Computed values

At the r2SCAN+rVV10 level, Ta2Mo2SeTe7 (Pm) (+2.25% biaxial strain in the (001) plane) shows an average volume per atom of 26.2 Å³/atom.
According to HSE06@PBE, K2CaH2Cl2 (P4/mmm) has a calculated band gap of 4.81 eV.
According to SevenNet-0 (machine-learned potential), TaGe (I-4m2, no. 119) has a formation enthalpy of 0.08 eV atom⁻¹.
At the PBE level, LaPt<sub>2</sub>Si<sub>2</sub> (I4/mmm, no. 139) shows an average volume per atom of 18.5 Å³/atom.
According to PBEsol, Si<sub>3</sub>C (R3m, no. 160) (under an applied pressure of 20 GPa) has an a of 2.955 Å, a c of 18.96 Å, a mass density of 3.346 g/cm^3, an average nearest-neighbor distance ⟨d<sub>NN</sub>⟩ of 1.939 Å, a minimum distance from Si to its nearest neighbors of 1.817 Å and a maximum first-shell Si–neighbour separation r<sub>max</sub> of 2.320 Å.
At the MACE-MPA-0+D3(BJ) (machine-learned potential) level, YInN<sub>2</sub> (P-4m2, no. 115) shows a lowest zone-center optical phonon frequency (negative if imaginary) of 124.1 cm-1.
At the PW91 level, Ti<sub>3</sub>Co<sub>3</sub>Ge<sub>2</sub>Si (P-62m, no. 189) (+1% biaxial strain parallel to (0001)) shows a spin polarization P close to the Fermi level of 12.43 % and a largest single-site spin moment (m<sub>max</sub>) of 0.309 Bohr magnetons.
According to r²SCAN, Nb<sub>3</sub>ZrO<sub>8</sub> (Cmmm, no. 65) (+3.6% biaxial strain parallel to (010)) has a ⟨σ<sub>∥</sub>⟩ (tension positive) of 18.14 GPa.
According to PBE+U, TiWO<sub>5</sub> (Cc, no. 9) (biaxially strained by +2.4% in the (100) plane, cell otherwise fixed) (remark: doubtful) has a m<sub>e</sub>* of 1.31 m_0.
According to WC, ordered Hg<sub>0.5</sub>Zn<sub>0.5</sub>S (P6<sub>3</sub>mc, no. 186) has a m<sub>h</sub>* (harmonic average over directions) of 0.197 m_0, an elastic stiffness constant C<sub>12</sub> of 52.42 GPa, an elastic stiffness constant C<sub>13</sub> of 50.81 GPa and an elastic stiffness constant C<sub>33</sub> of 116.8 GPa.
According to LDA, TaNb<sub>2</sub>C<sub>3</sub> (Immm, no. 71) (-2% biaxial strain parallel to (001)) has a maximum first-shell Ta–neighbour separation r<sub>max</sub> of 2.188 Å and a strain perpendicular to the (001) plane of 1.357 %.
According to SevenNet-0+D3(BJ) (machine-learned potential), In<sub>2</sub>AlN<sub>3</sub> (P3m1, no. 156) (biaxially strained by +2% in the (10-10) plane, cell otherwise fixed) has a strain-induced change in total energy of 11.43 meV/atom and a ⟨σ<sub>∥</sub>⟩ (tension positive) of 6.273 GPa.
According to rVV10, SnReS2Se2 (Cm) (remark: doubtful) has a largest single-site spin moment (m<sub>max</sub>) of 0.568 Bohr magnetons.
According to SCAN, WN (P6<sub>3</sub>mc, no. 186) (-3.6% biaxial strain parallel to (0001)) has an average volume per atom of 11.0 Å³/atom. Experiment gives unstrained WN (P-6m2) a volume of 10.23 Å³/atom (diffraction).
According to HSE06, cubic SrHfO3 (Pm-3m) has a calculated E<sub>g</sub> (direct) of 5.814 eV. As measured, SrHfO3 (Pnma) has a band gap of 6.1 eV (film, spectroscopic ellipsometry).
According to PBE, a nanosheet of GeSe (under an in-plane biaxial strain of -1.5%) has an E<sub>vac</sub> − E<sub>VBM</sub> of 4.33 eV.